Simulation summary

[LDA] wurtzite ClLi, shear strain of +3% between the [0001] and [11-20] directions (remark: without LO-TO splitting): highest-frequency Γ mode without LO–TO splitting = 378 1/cm [lab value: ClLi (Fm-3m): highest zone-centre phonon 201 cm⁻¹ (film, far-infrared transmission)]
[SevenNet-l3i5 (machine-learned potential)] AgCuGeTe3 (space group Cm) (remark: without LO-TO splitting): highest-frequency Γ mode without LO–TO splitting = 208 1/cm